* lithium trifluoroberyllate (LiBeF$_3$) [R$\bar{3}$, No. 148]: r²SCAN+rVV10 (remark: without LO-TO splitting) highest zone-center phonon frequency 950 cm⁻¹
* BaBr$_2$Cl$_4$ [C2/m, No. 12]: r2SCAN (remark: without LO-TO splitting) highest zone-center phonon frequency 282 cm⁻¹
* lutetium chloride (LuCl$_3$) [Cmcm, No. 63]: r²SCAN+rVV10 (remark: without LO-TO splitting) highest zone-center phonon frequency 291 cm⁻¹
* AsO$_6$ScSr$_2$ [Cmc2$_1$, No. 36]: r2SCAN (remark: without LO-TO splitting) highest zone-center phonon frequency 867 cm⁻¹
* Li$_2$TiWO$_6$ (lithium titanium tungsten oxide) [R3, No. 146]: r2SCAN (remark: without LO-TO splitting) highest zone-center phonon frequency 846 cm⁻¹
* As$_2$K$_2$S$_6$Sn [P$\bar{3}$, No. 147]: r2SCAN (remark: without LO-TO splitting) highest zone-center phonon frequency 401 cm⁻¹
* RbSb$_2$Te$_4$Tl [R$\bar{3}$m, No. 166]: r²SCAN+rVV10 (remark: without LO-TO splitting) highest zone-center phonon frequency 162 cm⁻¹
* KTlTe$_2$ (potassium thallium telluride) [P$\bar{6}$m2, No. 187]: r²SCAN+rVV10 (remark: without LO-TO splitting) highest zone-center phonon frequency 177 cm⁻¹
* ThMg$_2$C$_2$ (thorium magnesium carbide) [P$\bar{3}$m1, No. 164]: HSE06+D3 (remark: without LO-TO splitting) highest zone-center phonon frequency 553 cm⁻¹
* Cu$_2$Se$_3$Si [Cc, No. 9]: r2SCAN (remark: without LO-TO splitting) highest zone-center phonon frequency 429 cm⁻¹
* RaSbO3 [Fm-3m]: r2SCAN (remark: without LO-TO splitting) highest zone-center phonon frequency 587 cm⁻¹
* MgZrF6 [Fm-3m]: r2SCAN (remark: without LO-TO splitting) highest zone-center phonon frequency 656 cm⁻¹
* LiTiPtIn intermetallic [F$\bar{4}$3m, No. 216]: r2SCAN (remark: without LO-TO splitting) highest zone-center phonon frequency 387 cm⁻¹
* Cl$_4$I$_2$Pb$_2$Sn [R$\bar{3}$m, No. 166]: r²SCAN+rVV10 (remark: without LO-TO splitting) highest zone-center phonon frequency 178 cm⁻¹
* Ca$_3$Sc$_2$Ti$_3$O$_{12}$ (calcium scandium titanium oxide) [P1, No. 1]: r2SCAN (remark: without LO-TO splitting) highest zone-center phonon frequency 777 cm⁻¹
* B1 sodium chloride: r²SCAN+rVV10 (remark: without LO-TO splitting) highest zone-center phonon frequency 184 cm⁻¹ [expt.: NaCl (Fm-3m): highest zone-centre phonon = 164 cm⁻¹ (film, far-infrared transmission)]
* ordered LiI$_{0.5}$Br$_{0.5}$ [Pna2$_1$, No. 33]: r²SCAN+rVV10 (remark: without LO-TO splitting) highest zone-center phonon frequency 358 cm⁻¹
* gallium(III) sulfide (Ga$_2$S$_3$) [Imm2, No. 44]: r2SCAN (remark: without LO-TO splitting) highest zone-center phonon frequency 406 cm⁻¹ [expt.: Ga2S3 (Cc): highest zone-centre phonon = 411 cm⁻¹ (powder, infrared spectroscopy)]
* K2HfF6 [P-3]: r²SCAN+rVV10 (remark: without LO-TO splitting) highest zone-center phonon frequency 598 cm⁻¹
* Rb$_2$BeSe$_2$ (rubidium beryllium selenide) [Ibam, No. 72]: r²SCAN+rVV10 (remark: without LO-TO splitting) highest zone-center phonon frequency 477 cm⁻¹
* Sn2(SO4)F2 [C2/c]: r²SCAN+rVV10 (remark: without LO-TO splitting) highest zone-center phonon frequency 1192 cm⁻¹
* zircon-type terbium arsenate: PBEsol (remark: without LO-TO splitting) highest zone-center phonon frequency 859 cm⁻¹ [expt.: highest zone-centre phonon = 888 cm⁻¹ (polarised Raman)]
* α-quartz silica [P3$_2$21, No. 154]: r2SCAN (remark: without LO-TO splitting) highest zone-center phonon frequency 1164 cm⁻¹ [expt.: highest zone-centre phonon = 1157 cm⁻¹ (1.5 K, infrared reflectivity fit)]
* Rb2KScCl6 [Fm-3m]: r²SCAN+rVV10 (remark: without LO-TO splitting) highest zone-center phonon frequency 321 cm⁻¹
* Bi2TeSeS [R3m]: r²SCAN+rVV10 (remark: without LO-TO splitting) highest zone-center phonon frequency 226 cm⁻¹
* NaVF$_6$ (sodium vanadium fluoride) [P312, No. 149]: r2SCAN (remark: without LO-TO splitting) highest zone-center phonon frequency 674 cm⁻¹
* KTlCl$_2$ (potassium thallium chloride) [I4/mmm, No. 139]: r²SCAN+rVV10 (remark: without LO-TO splitting) highest zone-center phonon frequency 175 cm⁻¹
* calcium thiocyanate (Ca(SCN)$_2$) [C2/c, No. 15]: r²SCAN+rVV10 (remark: without LO-TO splitting) highest zone-center phonon frequency 2089 cm⁻¹
* LuAlF$_6$ (lutetium aluminum fluoride) [P2$_1$/c, No. 14]: r2SCAN (remark: without LO-TO splitting) highest zone-center phonon frequency 656 cm⁻¹
* Ga$_2$O$_7$Si$_2$ [P$\bar{1}$, No. 2]: r2SCAN (remark: without LO-TO splitting) highest zone-center phonon frequency 1160 cm⁻¹
* thorium nitride chloride (ThNCl) [P4/nmm, No. 129]: r²SCAN+D4 (remark: without LO-TO splitting) highest zone-center phonon frequency 574 cm⁻¹
* AuClS [P2$_1$/c, No. 14]: r²SCAN+D4 (remark: without LO-TO splitting) highest zone-center phonon frequency 378 cm⁻¹